Benchmark for DyBi2O4Br (P4/mmm)

Lattice constant a
- calculated, PBE: 3.921 Å
- lab: 3.875 Å (diffraction)

Volume
- calculated, SevenNet-l3i5 (machine-learned potential): 17.96 Å³/atom
- calculated, r2SCAN: 17.38 Å³/atom
- calculated, r2SCAN+rVV10: 17.11 Å³/atom
- calculated, PBE: 17.93 Å³/atom
- lab: 17.17 Å³/atom (diffraction)

Lattice constant c
- calculated, PBE: 9.37 Å
- lab: 9.15 Å (diffraction)